First-principles data

Within r²SCAN, filled β-Mn-type CMo3Re2 is found to have a volume of 13.7 Å³/atom.
Within r2SCAN+U, trigonal Cl6MgTlU in P-31c is found to have a volume of 31.6 Å³/atom.
monoclinic CeKP2S6 in P2_1/c was studied in r²SCAN, where its volume equals 24.5 Å³/atom.
tetragonal Ag5CaSc4 in P4/mmm was studied in r²SCAN, where its volume equals 20.8 Å³/atom.
Within r2SCAN+rVV10, Rb2MnAlSe4 in Fddd is found to have a volume of 30.4 Å³/atom.
Li2Fe2Cl7 in C2/m was studied in r2SCAN+U+rVV10, where its volume equals 29.4 Å³/atom.
monoclinic Co2MgO8P2 in C2/c was studied in r2SCAN+U, where its volume equals 11.3 Å³/atom.
Within r2SCAN+U, Mg14ZnNiO16 in P4/mmm is found to have a volume of 9.3 Å³/atom.
Within r²SCAN, MgMn2S4 in I41/amd is found to have a volume of 19.3 Å³/atom.
Within r²SCAN, cubic MgPt6Sb in Fm-3m is found to have a volume of 15.8 Å³/atom.
Within r²SCAN, monoclinic Al2CaMg3 in C2/m is found to have a volume of 23.0 Å³/atom.
Within r²SCAN, tetragonal Ge4K4Li2O13Ti in P4nc is found to have a volume of 14.4 Å³/atom. In experiments on Ge4K4Li2O13Ti (P4nc), the volume is 14.52 Å³/atom (293 K, diffraction).